ZnAs2 (space group P-3m1) by RPA@r2SCAN → ΔH_f 0.10 eV per atom; vs experiment: ZnAs2 (P21/c): formation enthalpy = -0.2543 eV/atom (emf of a molten-salt cell)